DFT results

PET-OMAD-S (machine-learned potential) run on ordered GeS1.75Se0.25 (R3m) finished: VRH shear modulus G = 36.61 GPa, Hill-averaged Young's modulus = 90.07 GPa, elastic stiffness c11 = 110.2 GPa, elastic stiffness c12 = 30.49 GPa, elastic stiffness c13 = 24.37 GPa, elastic stiffness c33 = 121.7 GPa
MACE-MPA-0 (machine-learned potential) run on B2 MgAu (Pm-3m) finished: VRH shear modulus G = 27.73 GPa, Hill-averaged Young's modulus = 74.05 GPa, elastic stiffness c11 = 91.94 GPa, elastic stiffness c12 = 66.23 GPa, elastic stiffness c44 = 46.10 GPa
DFT-PBEsol run on tungsten dioxide (WO2) (Fm-3m), at a pressure of 6 GPa finished: volume = 9.6 Å³/atom; vs observed: WO2 (P21/c) at ambient pressure: volume 11.09 Å³/atom (diffraction)
revPBE run on ScTi3O4 (Cmmm) finished: theoretical VBM–CBM gap = 0.00 eV
DFT-PBEsol run on InAlBi2 (R-3m) finished: lowest zone-center optical phonon frequency (negative if imaginary) = 55.19 cm^-1
MS2 run on Cd2Be2S3Se (Pmm2) finished: conduction-band effective mass = 0.24 mₑ
DFT-PBE run on PtFe (R-3m), shear strain of +4.5% between the [0001] and [1-100] directions finished: average distance from each atom to its closest neighbor = 2.669 angstrom, shortest center-to-vertex distance in the Fe coordination polyhedron = 2.669 angstrom, longest center-to-vertex distance in the Fe coordination polyhedron = 2.756 angstrom
DFT-PBE run on TiFe3B4 (Pm) finished: ΔE_f = -0.47 eV per atom
DFT-PBEsol run on Ti2Pt2GeSi (R3m), +2% isotropic strain within the (11-20) plane finished: strain perpendicular to the (11-20) plane = -1.754 %
hybrid DFT (HSE06) run on magnesium selenate (MgSeO4) (Cmcm) finished: theoretical minimum direct energy gap = 5.058 eV
Stillinger-Weber (force field) run on zinc blende ZnS, shear strain of +3% between the [110] and [001] directions finished: strain energy per atom = 1.356 meV per atom, stress in shear = 0.752 GPa
GFN1-xTB (tight binding) run on Ti3SiO8 (P2/m), -1.2% isotropic strain within the (001) plane finished: volume = 8.8 Å³/atom
rev-vdW-DF2 run on alpha-NaFeO2-type SrHfN2 (R-3m) finished: volume = 14.3 Å³/atom
PET-OMat-S (machine-learned potential) run on Si6CSn5 (Cm) (remark: without LO-TO splitting) finished: highest Γ-point phonon frequency = 775 cm^-1
DFT-PBEsol run on Cd2AsI (R-3m) finished: DOS within ~0.2 eV of E_F = 0.246 states/eV per atom, average Fermi velocity = 5.828 10⁵ m/s
PET-OMat-S (machine-learned potential) run on TiMoCoAl (Pmmm), -1.5% isotropic strain within the (010) plane finished: lowest zone-center optical phonon frequency (negative if imaginary) = 105.1 cm^-1